[PET-OMAD-S (machine-learned potential)] Hf3TiS8 (space group I-42m) (remark: without LO-TO splitting): highest phonon wavenumber at q = 0 (without LO–TO splitting) = 403 cm⁻¹
[DFT (PBEsol)] ordered HgS₀.₅Se₀.₅ (space group P3m1) (remark: without LO-TO splitting): highest phonon wavenumber at q = 0 (without LO–TO splitting) = 243 cm⁻¹
[PET-MAD-S 1.6 (machine-learned potential)] W₃SeO₁₂ (space group Pmm2) (remark: without LO-TO splitting): highest phonon wavenumber at q = 0 (without LO–TO splitting) = 1038 cm⁻¹
[GFN1-xTB (tight binding)] HfSi₅N₈ (space group Pm) (remark: without LO-TO splitting): highest phonon wavenumber at q = 0 (without LO–TO splitting) = 964 cm⁻¹
[DFT (PBE)] YSc (space group P-6m2) (remark: without LO-TO splitting): highest phonon wavenumber at q = 0 (without LO–TO splitting) = 187 cm⁻¹
[SCAN] zinc-blende GaSb, biaxially strained by +3% in the (001) plane (remark: without LO-TO splitting): highest phonon wavenumber at q = 0 (without LO–TO splitting) = 228 cm⁻¹; vs measured: GaSb (F-43m): highest zone-centre phonon = 226 cm⁻¹ (by Raman scattering, on a bulk sample)
[DFT (PBEsol)] WO3 (space group Pm-3m) (remark: without LO-TO splitting): highest phonon wavenumber at q = 0 (without LO–TO splitting) = 564 cm⁻¹
[DFT (PBEsol)] Ca3CS (space group Pm-3m) (remark: without LO-TO splitting): highest phonon wavenumber at q = 0 (without LO–TO splitting) = 406 cm⁻¹
[DFT (PBE)] ZnSiN₂ (space group P3m1) (remark: without LO-TO splitting): highest phonon wavenumber at q = 0 (without LO–TO splitting) = 985 cm⁻¹
[PET-OMat-S (machine-learned potential)] HfCoPtSi₂ (space group Cmme) (remark: without LO-TO splitting): highest phonon wavenumber at q = 0 (without LO–TO splitting) = 541 cm⁻¹
[SevenNet-l3i5+D3(BJ) (machine-learned potential)] CsNaHI (space group P4mm) (remark: without LO-TO splitting): highest phonon wavenumber at q = 0 (without LO–TO splitting) = 703 cm⁻¹
[MACE-MPA-0 (machine-learned potential)] epsilon-HfH₂ (space group I4/mmm) (remark: doubtful: it relaxed to a cell whose proportions differ from the given one's by over 8%; without LO-TO splitting): highest phonon wavenumber at q = 0 (without LO–TO splitting) = 1280 cm⁻¹
[MACE-MPA-0 (machine-learned potential)] Sr₂TiMoO₆ (space group P4/mmm) (remark: without LO-TO splitting): highest phonon wavenumber at q = 0 (without LO–TO splitting) = 652 cm⁻¹
[r2SCAN meta-GGA] K₂PbAs₂ (space group Ibam), using the K₂GeAs₂ cell parameters (remark: without LO-TO splitting): highest phonon wavenumber at q = 0 (without LO–TO splitting) = 221 cm⁻¹
[PET-MAD-S 1.6 (machine-learned potential)] Cu₂AsF (space group P-4m2) (remark: without LO-TO splitting): highest phonon wavenumber at q = 0 (without LO–TO splitting) = 284 cm⁻¹
[SevenNet-l3i5 (machine-learned potential)] KBiO₂ (space group P4mm) (remark: doubtful: it relaxed to a cell whose proportions differ from the given one's by over 8%; without LO-TO splitting): highest phonon wavenumber at q = 0 (without LO–TO splitting) = 330 cm⁻¹